As measured, Ga2Te3 (sphalerite type, F-43m) has a band gap of 1.1 eV. evGW0@r2SCAN predicts that gallium(III) telluride (#109) has a calculated widest gap near the Fermi level of 1.995 eV and a calculated gap between filled and empty levels of 1.995 eV.
HSE06 hybrid DFT gives the neutral lanthanum vacancy (V_La) in FeScLa2O6 (#2) (calculated in a cell of 30 atoms) (remark: not the ground state; doubtful: the run may have ended in a false, metastable or unconverged electronic or spin state) a calculated widest gap near the Fermi level of 1.531 eV, a calculated gap between filled and empty levels of 1.531 eV and a net spin moment of the cell of 10 μB.
DD-r2SCANH gives the neutral sodium vacancy (V_Na) (3-fold site) in MgNa3HP2O8 (#2) (calculated in a cell of 45 atoms) a calculated widest gap near the Fermi level of 7.151 eV, a calculated gap between filled and empty levels of 2.017 eV, a net spin moment of the cell of 1 μB and a largest spin moment on one atom of 0.376 μB.
As measured, undoped Rb2TeI6 (P4/mnc) has an optical gap of 1.43 eV (optical). HSE06 hybrid DFT gives the neutral iodine vacancy (V_I) (5-fold site) in tetragonal rubidium hexaiodotellurate (calculated in a cell of 36 atoms) a calculated widest gap near the Fermi level of 1.321 eV, a calculated gap between filled and empty levels of 1.321 eV, a net spin moment of the cell of 1 μB and a largest spin moment on one atom of 0.415 μB.
ωB97X gives a sulfur substitutional on bromine (S_Br) in AgRbH2Br4 (#23) (1/16 substitution) (remark: doubtful) a calculated widest gap near the Fermi level of 5.289 eV.
r2SCAN+rVV10 gives Al4NP3 (#160) a calculated widest gap near the Fermi level of 0.855 eV and a calculated gap between filled and empty levels of 0.855 eV.
HSE06 hybrid DFT predicts that Bi substituting for Te (next to 1 Cd and 3 Zn) in CdZn7S6Te2 (Cm) (1 in 4) (remark: doubtful) has a calculated widest gap near the Fermi level of 0.339 eV.
HSE06 hybrid DFT gives an antimony substitutional on titanium (Sb_Ti) in TiAg2Li2S4 (#121) (1/4 substitution) a calculated widest gap near the Fermi level of 1.031 eV, a calculated gap between filled and empty levels of 0.873 eV, a net spin moment of the cell of 1 μB and a largest spin moment on one atom of 0.151 μB.
HSE06 hybrid DFT gives YbCs2Cl4 (#139) (remark: 4f levels left out) a calculated widest gap near the Fermi level of 6.616 eV and a calculated gap between filled and empty levels of 6.616 eV.
DFT (PBEsol) predicts that a chlorine substitutional on selenium (Cl_Se) in PdK2Se2 (#12) (1/14 substitution) has a calculated widest gap near the Fermi level of 0.641 eV and a calculated gap between filled and empty levels of 0.000 eV.
r2SCAN+rVV10 gives an iridium substitutional on rhodium (Ir_Rh) in a sheet of RhSbS3 (1/8 substitution) a calculated widest gap near the Fermi level of 0.444 eV and a calculated gap between filled and empty levels of 0.444 eV.
When CuTa2O6 (phase not stated) is measured, the band gap is 2.4 eV (approximate). WC predicts that copper(II) tantalate (#71) (remark: doubtful: the moment doesn't fit the electron count, so bands are partly filled on this k-mesh) has a calculated widest gap near the Fermi level of 1.075 eV and a calculated gap between filled and empty levels of 0.000 eV.
r2SCAN meta-GGA predicts that a neutral C-on-Si antisite (site 5 of 7) in TiSi7C8 (Cm) (64-atom cell) (remark: doubtful: the cell isn't fully relaxed) has a calculated widest gap near the Fermi level of 1.819 eV and a calculated gap between filled and empty levels of 1.819 eV.
DD-r2SCANH predicts that a neutral magnesium self-interstitial (Mg_i) in magnesium metavanadate (#12) (calculated in a cell of 27 atoms) (remark: doubtful) has a calculated widest gap near the Fermi level of 2.380 eV.
HSE06 hybrid DFT predicts that the neutral oxygen vacancy (V_O) in lithium manganese(III) oxide (#70) (calculated in a cell of 32 atoms) has a calculated widest gap near the Fermi level of 2.437 eV, a calculated gap between filled and empty levels of 2.437 eV, a net spin moment of the cell of 0.000 μB and a largest spin moment on one atom of 3.927 μB.
HSE06 hybrid DFT predicts that a germanium substitutional on phosphorus (Ge_P) in Cd2Si2PAs3 (#5) (1/4 substitution) has a calculated widest gap near the Fermi level of 0.864 eV, a calculated gap between filled and empty levels of 0.460 eV, a net spin moment of the cell of 1 μB and a largest spin moment on one atom of 0.245 μB.
HSE06 hybrid DFT gives an iodine substitutional on bromine (I_Br) in CuSr2O2Br (#166) (1/4 substitution) a calculated widest gap near the Fermi level of 4.139 eV and a calculated gap between filled and empty levels of 4.139 eV.
HSE06 hybrid DFT predicts that Y substituting for Sr in Sr2OsO6 (P-3) (1 in 6) (remark: doubtful: the cells may be in different spin or electronic states, so their differences needn't come from the stated change) has a calculated widest gap near the Fermi level of 1.887 eV and a calculated gap between filled and empty levels of 0.000 eV.
HSE06 hybrid DFT gives an iodine substitutional on chlorine (I_Cl) in Sr2CN2ClBr (#8) (1/6 substitution) a calculated widest gap near the Fermi level of 5.187 eV and a calculated gap between filled and empty levels of 5.187 eV.
HSE06+D3(BJ) predicts that Al2Te2ClI (#8) has a calculated widest gap near the Fermi level of 2.623 eV and a calculated gap between filled and empty levels of 2.623 eV.
HSE06 hybrid DFT gives HfGe2Si3N8 (C2/m) a calculated widest gap near the Fermi level of 2.533 eV and a calculated gap between filled and empty levels of 2.533 eV.
HSE06+D3(BJ) predicts that a nitrogen substitutional on sulfur (N_S) (site 2 of 4) in SnTiZr2S8 (#10) (1/16 substitution) has a calculated widest gap near the Fermi level of 0.406 eV and a calculated gap between filled and empty levels of 0.000 eV.
HISS gives a chlorine substitutional on sulfur (Cl_S) in a sheet of strontium dithionate (25% Cl substitution) a calculated widest gap near the Fermi level of 3.538 eV, a calculated gap between filled and empty levels of 3.538 eV, a net spin moment of the cell of 1 μB and a largest spin moment on one atom of 0.168 μB.
PBEsol+D3 predicts that a mercury substitutional on cadmium (Hg_Cd) (next to 4 Te) in Cd2PbSTe2 (#156) (1/8 substitution) has a calculated widest gap near the Fermi level of 0.677 eV and a calculated gap between filled and empty levels of 0.677 eV.